Simulation summary

[SevenNet-l3i5 (machine-learned potential)] B19 TiAu (space group Pmma), (110) face, film thickness 6.1 Å: surface energy = 1.2 J/m²
[PBEsol] Al2PAs (space group R3m): volume = 22 Å³ per atom
[r²SCAN] zirconium vanadium nitride (ZrV2N3) (space group P-3m1), (10-10) face, film thickness 7.8 Å: surface energy = 1.9 J/m²
[LDA] cubic spinel Ge3N4, indium at the germanium position (4-fold site), 1 in every 12 substituted (remark: doubtful: it includes the strain energy of another functional's geometry): substitution energy = 2.4 eV
[MACE-MPA-0 (machine-learned potential)] silver palladium oxide (Ag2PdO2) (space group Immm), (010) face, film thickness 6.8 Å: surface energy = 0.7 J/m²
[revPBE] BaSrTi2O6 (space group R3m): calculated widest gap near the Fermi level = 2.141 eV, calculated gap between filled and empty levels = 2.141 eV; vs measured: BaSrTi2O6 (alloy, Pm-3m): band gap 3.46 eV (film, optical absorption edge)
[HSEsol] Al2NP (space group P3m1): calculated band gap = 0.2 eV
[PBE] Ni3TeO6 (space group R3), iron at the nickel position (site 3 of 3), 1 in every 12 substituted: net spin moment of the cell = 10.07 μB, largest spin moment on one atom = 3.682 μB
[PBE+SOC] A15 V3Si (space group Pm-3n) (remark: doubtful): density of states within about 0.4 eV of the Fermi level = 1.173 states/eV per atom
[PBEsol] Cd2HgS3 (space group I-4m2), neutral S-on-Hg antisite, under +1% of biaxial strain in the (001) plane, 30-atom cell, from the pure elements: formation energy = 2.2 eV
[SevenNet-l3i5 (machine-learned potential)] titanium tin antimonide (Ti3Sn2Sb2) (space group C2/m), (001) face, film thickness 5.4 Å: surface energy = 0.5 J/m²
[LDA] HfTi3 intermetallic (space group P4/mmm), (110) face, film thickness 4.2 Å: density of states within about 0.2 eV of the Fermi level = 1.420 states/eV per atom
[HSE06@PBE] HfZrO4 (space group P21), (100) surface, 15.3 Å film: calculated smallest direct gap = 5.368 eV
[rSCAN] TiSiO4 (space group P21), (001) face, film thickness 4.8 Å: electron affinity = 5.3 eV
[BLYP] D03 Fe3Si: density of states within about 0.2 eV of the Fermi level = 0.709 states/eV per atom, mean Fermi velocity = 2.704 10⁵ m/s, spin polarisation near the Fermi level = -12.84 %, largest spin moment on one atom = 2.440 μB; vs measured: ordered moment 2.4 μB (for Fe)
[WC] SnGeSi (space group P3m1), Sb substituting for Sn (next to 4 Si), 1 in 8: density of states within about 0.4 eV of the Fermi level = 0.210 states/eV per atom
[HSE06@PBE] PbFCl-type ZrOS: calculated widest gap near the Fermi level = 1.883 eV, calculated gap between filled and empty levels = 1.883 eV
[LDA] BN (space group P-6m2), two-dimensional crystal, 2-layer-thick film (remark: doubtful): electron affinity = 1.8 eV; vs measured: BN (cubic, F-43m): electron affinity -0.3 eV
[PBEsol] sodium palladium carbide (Na2PdC2) (space group P-3m1), (11-20) face, film thickness 8.9 Å: calculated smallest direct gap = 0.611 eV; vs measured: bulk Na2PdC2 (P-3m1): smallest direct gap 2.09 eV (powder, diffuse reflectance)
[GLLB-SC] periclase (MgO), (001) face, film thickness 6.3 Å: calculated band gap = 7.8 eV; vs measured: bulk MgO (rock salt, Fm-3m): band gap 7.7 eV
[PBE] zirconium hafnium oxide (ZrHf3O8) (space group Cmmm): volume = 13 Å³ per atom
[rSCAN] β-MgCl2 (remark: doubtful: it includes the strain energy of another functional's geometry): formation energy = -2.1 eV per atom; vs measured: MgCl2 (R-3m): formation enthalpy -641.7 kJ/mol (298 K, reviewed thermochemical data)
[PBEsol] TiSi3C4 (space group P-4m2), hafnium at the titanium position, 1 in every 4 substituted: substitution energy = 0.4 eV
[LDA] D019 Mg3Sn, neutral tin-on-magnesium antisite defect, 24-site supercell: density of states within about 0.4 eV of the Fermi level = 0.405 states/eV per atom